InAgS2 in R-3m, no. 166, at 8 GPa | HSE06 | volume 18.4 Å³ per atom [measured: InAgS2 (R-3m) at ambient pressure: volume 19.76 Å³/atom (diffraction)]
GaMoO4 in Cmmm, no. 65 | BEEF-vdW | volume 10.9 Å³ per atom
Zr4N2O5 in I4cm, no. 108, +1% biaxial strain in the (110) plane | r2SCAN | volume 12.1 Å³ per atom
TaAlSr2O6 in P4/mmm, no. 123, P4/mmm order with 67% unlike pairs | r2SCAN | volume 12.0 Å³ per atom
CuSr2O3 in Immm, no. 71, +1.5% biaxial strain in the (100) plane | r2SCAN | volume 14.9 Å³ per atom [measured: unstrained CuSr2O3 (Immm): volume 14.54 Å³/atom (diffraction)]
CO2 in Cc | HSE06 | volume 7.9 Å³ per atom [measured: CO2 (Pa-3): volume 14.82 Å³/atom (150 K, diffraction)]
Lu2S3 in Pnma, no. 62 | r2SCAN+D3(BJ) | volume 20.1 Å³ per atom
CuFeHf2 in P4/mmm, no. 123 | r2SCAN | volume 16.0 Å³ per atom
Pd7PbAs2 in I4/mmm | r2SCAN-L | volume 17.2 Å³ per atom
ZrPt2S6 in C2/m, -1% uniaxial strain along [010] | HSE06+D3 | volume 20.2 Å³ per atom
Ga5InAl2As7Sb in Pm, no. 6, -0.5% uniaxial strain along [001] | r2SCAN | volume 24.2 Å³ per atom
AlCuFe2C in P4/mmm, no. 123 | HSE06 (remark: doubtful) | volume 11.6 Å³ per atom
Cu2Ag2Pt3 in C2/m, no. 12 | HSE12s | volume 15.0 Å³ per atom
AlPdU in P-62m, no. 189 | SevenNet-0 (machine-learned potential) | volume 19.5 Å³ per atom
Ba2SnBi2 in Ibam | r2SCAN | volume 42.5 Å³ per atom
Mg4Ca4Si3Ge in I4mm, no. 107 | r2SCAN | volume 23.4 Å³ per atom